First-principles data

We ran LDA (VWN) on Na$_{3}$H$_{2}$F (Immm) and found that its conduction-band effective mass is 0.51 m_e. When Gd$_{2}$CN$_{2}$O$_{2}$ (P$\bar{3}$m1) is calculated with optB88-vdW+U, the magnetization M is 2.0 μ_B/atom. When VSi3C4 (Cm) is calculated with r2SCAN meta-GGA, the D$_{calc}$ is 3.542 g/cm3, the average nearest-neighbor distance is 1.895 Å, the a-axis lattice constant is 10.42 Å, the lattice parameter b is 3.093 Å, the lattice parameter c is 5.408 Å and the ∠(a, c) of the conventional cell is 99.72 °. When LiIO3 (P63) (+1.6% biaxial strain in the (0001) plane, other dimensions held) is calculated with DFT (PBEsol), the lowest q = 0 optical phonon frequency ν$_{opt}$ (minus sign if imaginary) is 98.27 cm-1. We ran MGGAC on tetragonal Pt$_{2}$Si (applied [110]–[001] shear of +1.8%) and found that its D(E) averaged from about 0.2 eV below to about 0.2 eV above E$_{F}$ is 0.238 states/eV per atom and its Fermi-surface average of v$_{F}$ is 11.04 10⁵ m/s. We ran GAM on hafnium tungsten carbide (Hf$_{3}$WC$_{4}$) (Pm$\bar{3}$m) and found that its heat of formation is 0.0 eV per atom. We ran r2SCAN meta-GGA on GaAl3PSb3 (Cm) and found that its conduction-band effective mass is 0.12 m_e. We ran DFT (PBEsol) on Mg$_{3}$Y$_{2}$Lu intermetallic (P4/mmm) and found that its lowest q = 0 optical phonon frequency ν$_{opt}$ (minus sign if imaginary) is 76.87 cm-1. When Fe$_{5}$Pt intermetallic (Cmmm) is calculated with rVV10, the D(E) averaged from about 0.2 eV below to about 0.2 eV above E$_{F}$ is 0.812 states/eV per atom, the spin polarisation near the Fermi level is -19.44 % and the largest local spin magnetic moment μ$_{spin}$ is 2.604 μ_B. We ran r2SCAN meta-GGA on beryllium sulfide (BeS) (P4$_{2}$/mnm) (-0.5% uniaxial strain parallel to [001]) and found that its calculated E$_{g}$ (direct) is 4.398 eV. We ran DFT (PBEsol) on Ba$_{2}$CdB$_{2}$O$_{6}$ (C2/m) (+2% uniaxial strain parallel to [010]) and found that its elastic strain energy is 2.600 meV per atom and its stress along the uniaxial loading direction (positive for tension) is 3.098 GPa. We ran PET-OMat-S (machine-learned potential) on La$_{2}$PdGa intermetallic (P4/mmm) (remark: without LO-TO splitting) and found that its maximum zone-center phonon frequency (no LO-TO splitting) is 113 cm-1. We ran r2SCAN+rVV10 on CaZr2TeO8 (Cmmm) (+3% biaxial strain in the (001) plane, other dimensions held) and found that its elastic strain energy is 27.06 meV per atom and its average of the two in-plane principal stresses (tension taken as positive) is 10.57 GPa. When La$_{2}$PdZnAs$_{2}$O$_{2}$ (P$\bar{4}$m2) is calculated with HSE06 hybrid DFT (remark: without LO-TO splitting), the maximum zone-center phonon frequency (no LO-TO splitting) is 438 cm-1. When WRu$_{2}$Cu intermetallic (Cmcm) is calculated with optB88-vdW (remark: doubtful: it includes the strain energy of another functional's geometry), the heat of formation is 0.1 eV per atom. When Cd$_{4}$SSe$_{2}$Te (Pmm2) is calculated with r2SCAN meta-GGA, the lowest q = 0 optical phonon frequency ν$_{opt}$ (minus sign if imaginary) is 32.59 cm-1, the directionally averaged lattice thermal conductivity κ$_{L}$ at room temperature is 4.450 W m⁻¹ K⁻¹ and the orientation-averaged phonon thermal conductivity at room temperature for isotopically pure material is 4.514 W m⁻¹ K⁻¹. We ran EAM (force field) on NiAu$_{4}$Ag intermetallic (P4/mmm) (applied [100]–[001] shear of +3%) and found that its elastic strain energy is 2.276 meV per atom and its shear stress τ is 1.522 GPa. When Ca2SeTe (R3m) is calculated with PBEsol on HSE06 bands + spin-orbit coupling, the electron mobility (directional average, 300 K) is 36.39 cm²/(V s), the electron mobility in the ab plane at room temperature is 43.79 cm²/(V s), the c-axis component of the electron mobility tensor at room temperature is 21.58 cm²/(V s), the hole mobility at room temperature averaged over x, y and z is 41.10 cm²/(V s), the basal-plane μ$_{p}$ at room temperature is 53.04 cm²/(V s) and the mobility of holes in the c direction at room temperature is 17.21 cm²/(V s). When GaAl$_{2}$P$_{2}$As (I$\bar{4}$m2) ((001) biaxial strain, ε = +1.5%) is calculated with r2SCAN+D3(BJ), the elastic strain energy is 3.906 meV per atom and the average of the two in-plane principal stresses (tension taken as positive) is 1.954 GPa. When perovskite KZnF$_{3}$ ((001) biaxial strain, ε = +3%) is calculated with r2SCAN meta-GGA, the volume is 14 Å³/atom. Experimentally, unstrained KZnF3 (Pm-3m) has a volume of 13.29 Å³/atom (diffraction). When Lu2Mn3NiSi4 (C222) is calculated with HSE06 hybrid DFT (remark: doubtful), the heat of formation is -0.5 eV per atom. When TiAl3-type VPd$_{3}$ ((001) biaxial strain, ε = -1%) is calculated with MEAM (force field), the lowest q = 0 optical phonon frequency ν$_{opt}$ (minus sign if imaginary) is 158.9 cm-1. When CaHOAt (C2/m) is calculated with DFT (PBEsol), the volume is 22 Å³/atom. We ran AM05 on Cs2CaCd2S4 (C2/m) (+2.4% uniaxial strain along [100]) and found that its elastic strain energy is 1.608 meV per atom and its stress along the uniaxial loading direction (positive for tension) is 0.821 GPa.